DFT results

We ran TM on K6Bi2SC4O16 (space group Fd-3, cubic) (remark: doubtful: it includes the strain energy of another functional's geometry) and found that its E_form is -1.55 eV/atom. When La2FeCuGe2 (space group P-6m2, hexagonal) is calculated with PBEsol, the E_form is -0.52 eV/atom. We ran HSE06 on CaRuO4 (space group I41/a, tetragonal) (remark: not the ground state; doubtful: it includes the strain energy of another functional's geometry) and found that its E_form is -1.62 eV/atom. When ordered AuInS1.5Te0.5 (space group C2, monoclinic) is calculated with AM05, the E_form is -0.23 eV/atom. When ZrInSn (space group Cmcm, orthorhombic) is calculated with BEEF-vdW (remark: doubtful: it includes the strain energy of another functional's geometry), the E_form is -0.30 eV/atom. We ran LDA on InAlZnO4 (space group R3m) and found that its E_form is -2.30 eV/atom. In the lab, LaSb2 (Cmce) shows a formation enthalpy of -276 kJ/mol (300 K, direct-reaction isoperibol calorimetry). When lanthanum diantimonide (space group P4/nmm, tetragonal) is calculated with r2SCAN (remark: doubtful: it relaxed to a cell whose proportions differ from the given one's by over 8%), the E_form is -0.89 eV/atom. When Pd2Ge3 (space group P63/mmc, hexagonal) is calculated with rMS-RPBEl, the E_form is -0.35 eV/atom. We ran rev-vdW-DF2 on BaAg2C2O6 (space group P-3, trigonal) and found that its E_form is -1.47 eV/atom. We ran r²SCAN+D3(BJ) on ZnGa2Se4 (space group R3m) and found that its E_form is -0.62 eV/atom. When Fe4Pt3Ni2 (space group C2/m, monoclinic) is calculated with PBEsol, the E_form is -0.14 eV/atom. When La2IrIn8 (space group P4/mmm, tetragonal) is calculated with r²SCAN+rVV10 (remark: doubtful: it includes the strain energy of another functional's geometry), the E_form is -0.56 eV/atom.